compound; symmetry; system; expt.; method; remark; result
CdIrNiPb; F4̄3m; -; -; SevenNet-0 (machine-learned potential); -; lowest ω_opt(Γ) (< 0 if imaginary) 50.89 cm-1
ordered Sn₀.₂₅Si₀.₇₅; P3m1; -; -; r2SCANh; -; computed smallest direct gap 0.813 eV
Ca₅OSe₄; I4̄m2; -; -; r2SCAN+D3(BJ); -; conduction-band effective mass 1.08 m₀
PdMgF₆; R3̄; -; volume 12.06 Å³/atom (diffraction); optB88-vdW; -; cell volume per atom 12 Å3/atom
FrLiS; Cmcm; -; -; DFT (r2SCAN); -; computed smallest direct gap 2.359 eV
WAgPtNi; I4̄m2; -; -; DFT-PBEsol; -; elastic-constant Debye temperature TD 302.4 K
CdGaSbTe; R3m; -; -; optB88-vdW; -; enthalpy of formation -0.3 eV atom⁻¹
Sc2RuCo3; R-3m; -; -; vdW-DF; -; "mean density of states in a window of roughly ±0.2 eV centred on EF 1.141 states/eV per atom; DOS spin polarization near EF -31.89 %; maximum spin magnetic moment on a single atom 0.776 μB"
ordered Mg₀.₂₅Zn₀.₇₅Te; P4̄3m; -; Mg0.25Zn0.75Te (alloy, F-43m): band gap 2.4 eV (UV-vis-NIR transmittance); DD-RSH-CAM; -; computed electronic band gap 2.7 eV
CdLaY; Cmcm; -; -; PET-MAD-S 1.6 (machine-learned potential); -; cell volume per atom 30 Å3/atom
WCu₃; Pmm2; -; -; hybrid DFT (HSE06); doubtful: it includes the strain energy of another functional's geometry; enthalpy of formation 0.5 eV atom⁻¹
BiSCl; P2₁/m; -; -; rVV10; -; lowest ω_opt(Γ) (< 0 if imaginary) 35.92 cm-1
MgAu₂SiSe₄; I4̄2m; -; -; hybrid DFT (HSE06); -; computed electronic band gap 0.8 eV
Cu3PS4; P-43m; -; -; rSCAN; -; mean density of states in a window of roughly ±0.2 eV centred on EF 0.090 states/eV per atom
AuInTe₂; R3m; -; -; PBEsol+D3(BJ); -; cell volume per atom 32 Å3/atom
CuGaGe₂O₆; R3; -; -; DFT-PBEsol; -; lowest ω_opt(Γ) (< 0 if imaginary) 96.00 cm-1
FrRb₂I₂Br; Cm; -; -; DFT (r2SCAN); -; enthalpy of formation -1.9 eV atom⁻¹
chalcopyrite ZnGeP₂; I4̄2d; biaxial ε∥ = -0.5%, (110) plane; unstrained ZnGeP2 (chalcopyrite, I-42d): static permittivity 11.48; DFT (r2SCAN); -; static dielectric constant 12
RhPdAs; P4/nmm; -; -; PET-MAD-S 1.6 (machine-learned potential); -; cell volume per atom 16 Å3/atom
Sc₃TiSn₂N₂; P3m1; -; -; MACE-MPA-0 (machine-learned potential); -; enthalpy of formation -1.3 eV atom⁻¹
HfIr3; Pm-3m; +0.75% shear strain between [001] and [110]; -; PET-OMat-S (machine-learned potential); -; lowest ω_opt(Γ) (< 0 if imaginary) 122.0 cm-1
ordered WSi₀.₅Ge₀.₅; P2/m; -; -; PET-OMAD-S (machine-learned potential); -; "shear modulus (VRH average) 68.34 GPa; Young's modulus E in the Hill approximation 183.8 GPa; ν (Hill average) 0.345; speed of sound (longitudinal, polycrystalline) 4.702 km s⁻¹; speed of sound (shear waves, polycrystal) 2.287 km s⁻¹; elastic-constant Debye temperature TD 311.0 K"
W₂Nb₂CN; P3m1; -; -; BEEF-vdW; -; enthalpy of formation -0.3 eV atom⁻¹
ordered PtGe₀.₅Si₀.₅; Fm3̄m; -; -; DFT (LDA); -; "mean density of states in a window of roughly ±0.2 eV centred on EF 0.366 states/eV per atom; mean Fermi velocity ⟨vF⟩ 9.175 10⁵ m/s"